First-principles data

Co1 Cr1 Li1 O3 (C2/m) by r2SCAN+U => computed band gap 2.48 eV
O6 P1 Sr2 Y1 (Fm$\bar{3}$m) by DFT-r2SCAN => computed band gap 5.24 eV
Ca2 Mg1 O7 Si2 (C2/c) by DFT-HSE06 => computed band gap 5.89 eV [measured: Ca2 Mg1 O7 Si2 (P-421m): optical gap 7.0 eV (roughly, between 10 K and room temperature, from the excitation spectra of Eu²⁺)]
KAg3Se2 (C2/m) by r2SCAN+rVV10 => computed band gap 0.57 eV
Ca1 Cu1 F1 Sb1 (P4/nmm) by DFT-r2SCAN => computed band gap 0.00 eV
Ba1 Br1 O2 Tl1 (C2/m) by HSE06 with spin-orbit coupling => computed band gap 2.79 eV
O6 Pa2 Sr1 (Cmmm) by DD-r2SCANH with spin-orbit coupling => computed band gap 4.32 eV
Ni1 S1 Se1 (P2$_1$3) by r2SCAN+rVV10 => computed band gap 0.46 eV
Au3 Cl6 Sc1 (C2/m) by DFT-HSE06 => computed band gap 3.02 eV
C1 Cl3 N1 O1 Tl4 (Cm) by DFT-HSE06 => computed band gap 3.50 eV
Al2 Ba1 S4 (Fdd2) by DFT-HSE06 => computed band gap 4.27 eV [measured: Al2 Ba1 S4 (cubic, Pa-3): band gap 4.1 eV]
ThZnAs2 (I4/mcm) by DFT-r2SCAN => computed band gap 0.00 eV